Crystal & Space group & System & Method & Remark & Result & measured \\
\hline
ScAlO₃ & R3c & - & SevenNet-0+D3(BJ) (machine-learned potential) & - & elastic stiffness constant C44 101.3 GPa; ν_VRH 0.283; speed of sound (longitudinal, polycrystalline) 8.920 km/s; v_t (polycrystal) 4.909 km/s; θ_D^el 760.1 K & ScAlO3 (Pnma): transverse speed of sound 4.86 km/s (polycrystal, bulk density 4.15 g/cm3); ScAlO3 (perovskite, Pnma): longitudinal speed of sound 10.08 km/s (isotropic aggregate) \\
NiFe & P4/nmm & - & PBE & - & atomic volume 11.3 Å³ per atom & NiFe (P4/mmm): volume 11.49 Å³/atom (diffraction) \\
cubic perovskite KCdF₃ & - & - & BLYP & - & calculated smallest direct gap 4.291 eV & - \\
Hf2GeSiO8 & I-4m2 & +3% shear strain between [110] and [001] & PBE & - & CBM effective mass 0.61 m₀ & - \\
InBNP & P3m1 & - & PET-OMat-S (machine-learned potential) & without LO-TO splitting & highest Γ-point phonon frequency 922 cm-1 & - \\
L11 CoPt & R-3m & - & PBEsol & - & total magnetic moment per atom 1.07 μ_B/atom & CoPt (tetragonal, P4/mmm): saturation moment per atom 1.18 μB \\
SrCaF₄ & R-3m & - & PBE & - & formation energy per atom -3.92 eV atom⁻¹ & - \\
HgZn₃O₄ & P3m1 & - & PBE & - & atomic volume 13.6 Å³ per atom & - \\
TiSiC₂ & P3m1 & - & PBEsol & - & formation energy per atom -0.13 eV atom⁻¹ & - \\
La₂MoO₆ & P-31m & - & PBEsol & - & CBM effective mass 0.82 m₀ & - \\
SnSi₇ & Cm & lattice parameters set to GeSi₇ values & HSE06 & doubtful: the step to a band edge, which was taken from another method's bands, may not hold here & calculated smallest direct gap 0.922 eV & - \\
InAl2NP2 & P3m1 & - & revPBE+D3(BJ) & - & atomic volume 18.1 Å³ per atom & - \\
Au₂In & P6₃/mmc & - & PBE & - & N(E) within ~0.2 eV of E_F 0.286 states/eV per atom & - \\
TiMoC & P3m1 & +2.4% biaxial strain in the (10-10) plane & PBE & - & calculated VBM–CBM gap 0.00 eV & - \\
ScGe & Cmcm & - & PBEsol & - & formation energy per atom -0.91 eV atom⁻¹ & - \\
Ge₅SiN₈ & Pm & - & PBEsol & - & minimum first-shell coordination distance d_min of N 1.738 Å; longest N–neighbour distance in the first coordination sphere 1.873 Å & - \\
Mn3SnC & Pm-3m & -1% biaxial strain in the (001) plane & LDA & - & N(E) within ~0.2 eV of E_F 0.805 states/eV per atom; spin polarization near E_F -38.27 %; highest spin magnetic moment among all atomic sites 0.967 Bohr magnetons & unstrained Mn3SnC (cubic antiperovskite, Pm-3m): ordered moment 2.5 μB (for Mn, 6 K, neutron powder diffraction) \\
TlGaS₂ & - & sheet & LDA & without LO-TO splitting & highest Γ-point phonon frequency 325 cm-1 & - \\
γ-TiH & P4₂/mmc & under an applied pressure of 10 GPa & LDA & - & N(E) within ~0.2 eV of E_F 0.561 states/eV per atom; mean Fermi velocity ⟨v_F⟩ 2.701 10⁵ m/s & - \\
cubic SrZrO₃ & Pm-3m & - & SevenNet-l3i5+D3(BJ) (machine-learned potential) & - & atomic volume 14.6 Å³ per atom & SrZrO3 (Pnma): volume 13.79 Å³/atom (diffraction) \\
CaMg₂Sb₂ & P-3m1 & - & PBE & - & static relative permittivity 17.6 & - \\
HfSi₂N₄ & R3m & (11-20) plane strained biaxially by -3% & PBEsol & doubtful & strain energy 16.75 meV per atom & - \\
IrNi₂Si₆ & P-3m1 & - & PW91 & - & N(E) within ~0.2 eV of E_F 0.280 states/eV per atom & - \\
AuIn3 & I4/mmm & - & PBEsol & doubtful & average nearest-neighbor distance ⟨d_NN⟩ 3.156 Å; c-axis length 8.936 Å & - \\
zinc blende CdS & - & under an applied pressure of 1 GPa & r2SCAN & - & calculated smallest direct gap 1.472 eV & CdS (sphalerite, F-43m) at ambient pressure: band gap 2.4 eV \\
ScSnInC2 & P-4m2 & - & PBEsol & - & atomic volume 20.5 Å³ per atom & - \\
YNbO₄ & Cmmm & under an applied pressure of 12 GPa & LAK & - & CBM effective mass 0.87 m₀ & - \\
HfZr3O8 & P-42m & -3% biaxial strain in the (110) plane & RPBE & - & orientationally averaged electronic relative permittivity ε_r,∞ 5.466; n_avg (long-wavelength limit, mean over directions) 2.338 & - \\
ZrTi₂NbO₈ & P-1 & - & SevenNet-0 (machine-learned potential) & without LO-TO splitting & highest Γ-point phonon frequency 640 cm-1 & - \\
Hg₃PAs & P-6m2 & lattice parameters set to Cd₃PAs values & optB88-vdW & - & calculated VBM–CBM gap 0.00 eV & - \\
GaAl₂N₃ & P3m1 & - & PET-MAD-S 1.6 (machine-learned potential) & - & elastic stiffness constant C44 107.0 GPa & - \\
Co2NiSi6 & I4/mmm & +1% uniaxial strain along [100] & PBE & without LO-TO splitting & highest Γ-point phonon frequency 400 cm-1 & - \\